DFT results

When Sr2Mg9Gd2Au7 in P-4m2, tetragonal is calculated with PBE+U, the highest spin moment of any atom is 7.020 μ_B. We ran HSE06 hybrid DFT on double perovskite Ba2YTaO6 in Fm-3m, cubic and found that its theoretical smallest direct gap is 4.972 eV. In the lab, Ba2YTaO6 (Fm-3m) shows a band gap of 4.6 eV (powder, diffuse reflectance). When a freestanding sheet of MoSeTe is calculated with DFT (PBE) (remark: doubtful: the gap is so narrow that the bands may be crossed or inverted), the theoretical bandgap is 0.13 eV. We ran MACE-MPA-0 (machine-learned potential) on Na2TaNbO6 in P4/mmm, tetragonal and found that its shear modulus (VRH average) is 99.61 GPa, its VRH Young's modulus is 252.8 GPa, its elastic constant C11 is 391.9 GPa, its elastic constant C12 is 77.94 GPa, its elastic constant C13 is 77.12 GPa and its elastic constant C33 is 395.4 GPa. We ran rVV10 on PbAs2Se2Te2 in R-3m and found that its shear modulus (VRH average) is 23.93 GPa, its VRH Young's modulus is 59.91 GPa, its elastic constant C11 is 87.32 GPa, its elastic constant C12 is 21.70 GPa and its elastic constant C13 is 27.23 GPa. We ran DFT (PBEsol) on TiV2NbO8 in Immm, orthorhombic (sheared by +1.5% between the [100] and [001] axes) and found that its mean NN distance is 1.944 Å, its smallest first-neighbour distance of titanium is 1.951 Å and its first-shell Ti bond distance (max.) is 1.968 Å. We ran vdW-DF-C09 on Zn2Al2S5 in P-3m1 and found that its E_form is -1.13 eV atom⁻¹. When Si2CN4 in Aea2, orthorhombic (-1.2% equibiaxial strain in (001)) is calculated with DFT (PBEsol), the lattice constant a is 5.442 Å, the unit cell dimension b is 13.84 Å, the lattice parameter c is 4.887 Å, the mass density is 2.241 g/cm^3, the mean NN distance is 1.493 Å and the smallest first-neighbour distance of silicon is 1.689 Å. In the lab, Si2CN4 (Aea2) shows a = 5.44, b = 13.58, c = 4.81 Å (powder, diffraction, on the paper's own axes). When Hf2ZrGeO8 in P2/m, monoclinic (biaxially strained by -1.5% in the (001) plane, cell otherwise fixed) is calculated with DFT (PBEsol), the me* is 0.55 m_e. We ran DFT (PBEsol) on Co2GeSi in P4/mmm and found that its net magnetization is 0.29 μB/atom. We ran DFT (PBEsol) on W2GeSiO8 in Pmmm, orthorhombic (sheared by +6.75% between the [001] and [100] axes) and found that its DOS within ~0.4 eV of EF is 0.332 states/eV per atom. When InVC2 in P3m1, trigonal (P3m1-ordered, unlike-pair fraction 40%) is calculated with SevenNet-l3i5 (machine-learned potential) (remark: doubtful: a label or description may not fit the structure that was computed), the E_form is 0.64 eV atom⁻¹. We ran PBE+D3(BJ) on CdMgBr2I2 in Pmm2, orthorhombic (sheared by +3.6% between the [010] and [001] axes) and found that its mean NN distance is 2.644 Å, its smallest first-neighbour distance of cadmium is 2.632 Å and its first-shell Cd bond distance (max.) is 2.791 Å. We ran LAK on Ir6GeAs in R-3m and found that its theoretical bandgap is 0.00 eV. When La2Si2O7 in P2_1/m, monoclinic (+1.5% equibiaxial strain in (001)) is calculated with r2SCAN meta-GGA, the volume is 15.1 Å³ per atom. Measurements on unstrained La2Si2O7 (P-1) find a volume of 13.17 Å³/atom (diffraction). When TaNbO5 in Pm, monoclinic (uniaxial strain ∥ [001]: -0.75%) is calculated with DFT (PBE), the volume is 14.1 Å³ per atom.